Computed values

Compound & Space group & System & Functional & Remark & Result & expt. \\
\hline
rhombohedral PtAuCd$_{2}$Ge$_{2}$ & R$\bar{3}$m, no. 166 & - & DFT (PBE) & - & density of states within about 0.2 eV of the Fermi level 0.335 states/eV per atom & - \\
monoclinic YNbO$_{4}$ & P2$_{1}$, no. 4 & uniaxial [001] strain of +2.25% & DFT (PBEsol) & - & volume 11.9 Å³ per atom & unstrained YNbO4 (C2/c): volume = 12.22 Å³/atom (diffraction) \\
CuPt-ordered In$_{0.5}$Ga$_{0.5}$P & - & at 4.5 gigapascals & PET-OMat-S+D3(BJ) (machine-learned potential) & without LO-TO splitting & top optical phonon 381 cm⁻¹ & In0.5Ga0.5P (alloy, F-43m) at ambient pressure: highest zone-centre phonon = 372 cm⁻¹ (infrared transmission) \\
orthorhombic ordered Ga$_{0.5}$Al$_{0.5}$As$_{0.5}$Sb$_{0.5}$ & Pmm2, no. 25 & - & DFT (PBE) & - & shear modulus (Hill average) 33.85 GPa; Young's modulus (Hill average) 83.85 GPa; Poisson's ratio (Hill average) 0.238; Vickers hardness (empirical estimate) 5.112 GPa; longitudinal speed of sound in a polycrystal 4.675 km/s; transverse speed of sound in a polycrystal 2.740 km/s & - \\
orthorhombic Sn$_{3}$HfO$_{8}$ & Pmmm, no. 47 & - & BLYP & doubtful: it includes the strain energy of another functional's geometry & energy of formation -1.96 eV per atom & - \\
LaYAl2O6 & R32 & - & vdW-DF-cx & - & energy of formation -3.66 eV per atom & - \\
monoclinic SiO$_{2}$ & Cc, no. 9 & uniaxial ε_[100] = -4.5%, ε$_{⊥}$ = 0 & Tersoff (force field) & - & energy relative to the unstrained cell 12.46 meV/atom; uniaxial stress, positive in tension -5.606 GPa & - \\
hexagonal TaNbCN & P$\bar{6}$, no. 174 & - & DFT (PBEsol) & - & energy of formation -0.79 eV per atom & - \\
HfTaSe$_{4}$ & - & sheet, isotropic in-plane strain of +2% & DFT (PBE) & - & density of states within about 0.2 eV of the Fermi level 0.402 states/eV per atom; energy relative to the unstrained cell 7.524 meV/atom; mean in-plane stress, positive in tension 1.662 N/m & - \\
trigonal InAl$_{5}$As$_{6}$ & P3m1, no. 156 & - & DFT-LDA & - & calculated smallest direct gap 0.901 eV & - \\
Cr2SbO6 & P42/mnm & - & PBE+U & - & lattice constant a 4.610 Å; lattice constant c 9.209 Å & - \\
TiTa2Si6 & C222 & -3% uniaxial strain along [010], other dimensions held & DFT (PBEsol) & - & calculated band gap 0.00 eV & - \\
MoP & P-6m2 & -2.4% biaxial strain in the (0001) plane & WC & - & calculated band gap 0.00 eV & unstrained MoP (P-6m2): band gap = 0 eV (a metal, no gap) \\
orthorhombic YRe$_{2}$SiC & Cmcm, no. 63 & (001)-plane biaxial strain: +1% & PET-OMat-S (machine-learned potential) & - & volume 15.9 Å³ per atom & - \\
orthorhombic SrTiO$_{3}$ & Amm2, no. 38 & (010)-plane biaxial strain: -1% & DFT (PBE) & - & longest distance from Sr to its first shell of neighbours 2.882 Å; strain normal to the (010) plane 0.529 % & - \\
AlGaP2 & P-4m2 & P-4m2 order with 67% unlike pairs & DFT (PBEsol) & - & energy relative to the P-4m2 order with 22% unlike pairs 2.539 meV/atom & - \\